crystal & space group & case & experiment & theory & remark & top optical phonon [cm-1] \\
\hline
WNbTi2N2 & P4mm & - & - & PET-MAD-S 1.6 (machine-learned potential) & without LO-TO splitting & 545 \\
PbGe3O8 & P2/m & - & - & PBEsol & without LO-TO splitting & 782 \\
NbSc2LiO6 & R3 & +4.5% biaxial strain in the (0001) plane, other dimensions held & - & PBEsol0+SOC & without LO-TO splitting & 721 \\
ZnCu2Sc3 & P4/mmm & -0.5% uniaxial strain along [110] & - & MACE-MPA-0 (machine-learned potential) & without LO-TO splitting & 166 \\
tricarbon disulfide & Cmce & - & - & LDA & doubtful: it relaxed to a cell whose proportions differ from the given one's by over 8%; without LO-TO splitting & 2174 \\
BiGaS4 & Cmmm & - & - & PBEsol+D3(BJ) & without LO-TO splitting & 310 \\
strontium carbonate & R3m & +2% uniaxial strain along [1-100], other dimensions held & unstrained SrCO3 (Pnma): highest zone-centre phonon 1546 cm⁻¹ (298 K, Raman spectroscopy) & HSE06 & without LO-TO splitting & 1480 \\
GaIrCu2 & P4/mmm & - & - & r2SCAN & without LO-TO splitting & 236 \\
Ba2V3O9 & P21 & -0.5% biaxial strain in the (001) plane & - & PBEsol & without LO-TO splitting & 916 \\
SrBa2SO6 & Fm-3m & - & - & PBEsol & without LO-TO splitting & 743 \\
Y2ScMg & P4mm & - & - & HSE06 & without LO-TO splitting & 245 \\
AuNCO & Cmcm & - & - & HSE06+D3(BJ) & without LO-TO splitting & 2254 \\
ZnCaBaTe3 & Cmcm & +2.25% shear strain between [001] and [100] & - & r2SCAN & without LO-TO splitting & 203 \\
ordered In0.5Ga0.125Al0.375Sb & P-4m2 & - & - & r2SCAN & without LO-TO splitting & 320 \\
Mg2Sc6NO & Fm-3m & - & - & HSE06 & without LO-TO splitting & 441 \\
WZnF6 & P312 & - & - & r2SCAN & doubtful: a missing or small moment may come from starting with too little spin, or none; without LO-TO splitting & 624 \\